titanium molybdenum nitride (Ti2MoN3) (I4/mmm) (under 16 GPa pressure) was studied in PET-MAD-S 1.6 (machine-learned potential), where its volume equals 9.2 Å3/atom.
Within DFT-r2SCAN, zinc-blende CdS is found to have a bulk modulus K of 61 GPa. In the lab, CdS (P63mc) shows a bulk modulus of 62 GPa.
Within HSEsol, ZnP2O6 (Cc) ((001)-plane biaxial strain: +2%) is found to have a calculated E_g of 6.71 eV.
Within DFT (LDA), ordered Ga0.5Al0.5N (Cm) is found to have a hole effective mass (harmonic mean over directions) of 0.595 m_e.
Within HSE06@PBE, In2GaAlS6 (P-6m2) (at 0.5 GPa) is found to have a calculated direct band gap of 1.355 eV.
ordered Sn0.25Si0.75 (P3m1) ((0001) biaxial strain, ε_∥ = +1.6%, ε_⊥ = 0) was studied in DFT-PBE, where its calculated E_g equals 0.00 eV.
ordered Mg0.25Zn0.75O (Cm) ((100)-plane biaxial strain: +2.4%) was studied in MACE-MPA-0 (machine-learned potential), where its softest optical mode frequency at q = 0 (negative if unstable) equals 99.23 1/cm.
ordered MnS0.5Te0.5 (R-3m) (+2.4% [0001] uniaxial strain) was studied in WC (remark: doubtful), where its N(E) within ~0.2 eV of E_F equals 0.275 states/eV per atom.
Within PET-OMAD-S (machine-learned potential), lead titanium zirconium sulfide (PbTi2ZrS6) (P4/mmm) is found to have a softest optical mode frequency at q = 0 (negative if unstable) of -221.6 1/cm.
titanium oxide (TiO2) (P3_221) was studied in DFT-PBE, where its mass per unit volume equals 2.208 g/cm3, its mean nearest-neighbour (NN) spacing equals 1.817 Å, its unit cell dimension a equals 5.743 Å, its c-axis lattice parameter equals 6.310 Å and its mean Ti-site bond distance (CN = 4) equals 1.818 Å. Measurements on TiO2 (α) find a density of 4.14 g/cm³.
gold aluminum sulfide (AuAlS2) (P6_3/mmc) was studied in PBEsol+D3, where its Debye characteristic temperature from elastic data equals 227.0 K.
vanadium platinum selenide (VPt2Se6) (C2/m) was studied in DFT (LDA) (remark: doubtful: it includes the strain energy of another functional's geometry), where its ΔE_f equals -0.43 eV per atom.